First-principles data

Task: estimate the PET-OMat-S (machine-learned potential) result for monoclinic C1 Fe2 Si2 Y2 (C2/m, #12).
Answer: volume 15.4 Å³ per atom

Q: What does HISS give for trigonal C7 Ge4 Sn1 (P3m1, #156)?
A: The volume is 11.4 Å³ per atom.

Task: estimate the r2SCAN result for orthorhombic Pb5 S2 Se3 (Immm, #71).
Answer: volume 28.3 Å³ per atom

Q: What does r2SCAN give for tetragonal Al2 Cu1 Ti1 (P4/mmm, #123)?
A: The volume is 14.5 Å³ per atom.

Q: What does HSE06 give for Pd5PtCu2 (I4/mmm)?
A: The volume is 14.2 Å³ per atom.

Q: What does LDA give for rhombohedral Ir4 P4 S1 Te3 (R3, #146)?
A: The volume is 17.4 Å³ per atom.

Task: estimate the optB88-vdW result for tetragonal Hf3 Sn1 Zn2 (P4/mmm, #123).
Answer: volume 19.6 Å³ per atom

Task: estimate the PET-OMAD-S (machine-learned potential) result for trigonal S1 Se3 Zn4 (P3m1, #156) (biaxial ε_∥ = -1%, (0001) plane).
Answer: volume 21.3 Å³ per atom

Task: estimate the OFR2 result for orthorhombic Ge1 Si2 Sn1 (Fmm2, #42) (under uniaxial strain of +1.5% in the [001] direction).
Answer: volume 25.3 Å³ per atom

Task: estimate the OFR2 result for rhombohedral C1 Hf2 S1 (R3m, #160).
Answer: volume 14.6 Å³ per atom

Q: What does r2SCAN give for rhombohedral silver gallium disulfide (R3m, #160)?
A: The volume is 19.1 Å³ per atom.
As measured, AgGaS2 (I-42d) has a volume of 21.15 Å³/atom (diffraction).

Task: estimate the PBEsol result for FrKBr2 (R-3m).
Answer: volume 41.8 Å³ per atom

Q: What does HISS give for rhombohedral Hg3 S1 Te3 Zn1 (R3m, #160)?
A: The volume is 30.5 Å³ per atom.

Q: What does SevenNet-0 (machine-learned potential) give for rhombohedral F6 Mg1 Pb1 (R-3, #148)?
A: The volume is 15.5 Å³ per atom.
Experimentally, F6 Mg1 Pb1 (R-3) has a volume of 13.88 Å³/atom (diffraction).

Task: estimate the r2SCAN result for trigonal C4 Mo1 Nb1 Si2 (P3m1, #156) (external pressure of 4 GPa).
Answer: volume 11.8 Å³ per atom

Q: What does MACE-MPA-0 (machine-learned potential) give for monoclinic Mg4 S2 Se1 Te1 (Cm, #8)?
A: The volume is 26.9 Å³ per atom.

Task: estimate the r2SCAN result for tetragonal Cs4 Cu1 O2 Rb1 Te1 (P4/mmm, #123).
Answer: volume 36.8 Å³ per atom

Task: estimate the TM result for chalcopyrite copper aluminium disulphide (I-42d, #122).
Answer: volume 18.1 Å³ per atom
In the lab, it shows a volume of 18.57 Å³/atom (diffraction).

Task: estimate the GFN1-xTB (tight binding) result for trigonal Al1 As1 In1 P1 (P3m1, #156) (external pressure of 1 GPa).
Answer: volume 23.4 Å³ per atom

Task: estimate the PBEsol result for wurtzite cadmium(II) selenide (P63mc, #186) (biaxial ε_∥ = +1%, (10-10) plane).
Answer: volume 28.4 Å³ per atom
Experimentally, unstrained CdSe (P63mc) has a volume of 28.05 Å³/atom (diffraction).

Q: What does CHGNet 0.3.0 (machine-learned potential) give for cubic Bi1 Cu1 Sn1 (F-43m, #216) (external pressure of 3 GPa)?
A: The volume is 23.3 Å³ per atom.

Task: estimate the vdW-DF-cx result for orthorhombic Br2 O4 Sr1 (Ccce, #68) (remark: doubtful: it relaxed to a cell whose proportions differ from the given one's by over 8%).
Answer: volume 16.8 Å³ per atom

Q: What does r2SCAN give for tetragonal Au1 Sr4 Zn1 (P4/mmm, #123)?
A: The volume is 38.2 Å³ per atom.

Task: estimate the LDA result for tetragonal Cd1 Se2 Zn1 (P-4m2, #115) (biaxial ε_∥ = -1%, (001) plane).
Answer: volume 24.0 Å³ per atom

Q: What does SevenNet-l3i5 (machine-learned potential) give for monoclinic Ag2 Ba1 F8 Ti1 (P2/m, #10) (external pressure of 8 GPa)?
A: The volume is 14.2 Å³ per atom.

Task: estimate the PBEsol result for orthorhombic Hf4 Pd1 Zn1 (Cmmm, #65).
Answer: volume 19.0 Å³ per atom

Task: estimate the r2SCAN result for triclinic Ag1 I5 Zn2 (P1, #1) (external pressure of 3 GPa).
Answer: volume 31.8 Å³ per atom

Task: estimate the PBEsol+D3(BJ)-ATM+SOC result for trigonal F1 Ir1 S1 (P3m1, #156).
Answer: volume 14.8 Å³ per atom

Task: estimate the r2SCAN+SOC result for tetragonal As1 Ga4 N2 P1 (I-42m, #121).
Answer: volume 15.9 Å³ per atom

Task: estimate the rVV10 result for cinnabar (mercury(II) sulfide) (P3221, #154) (biaxial ε_∥ = +0.8%, (11-20) plane).
Answer: volume 25.3 Å³ per atom
In the lab, unstrained HgS (P3221) shows a volume of 23.55 Å³/atom (diffraction).

Task: estimate the PET-OMat-S (machine-learned potential) result for orthorhombic Ge1 Hf3 O8 (Pmmm, #47).
Answer: volume 12.1 Å³ per atom

Task: estimate the PET-OMat-S (machine-learned potential) result for monoclinic Ba1 Br5 Cl1 Pb2 (Cm, #8).
Answer: volume 37.8 Å³ per atom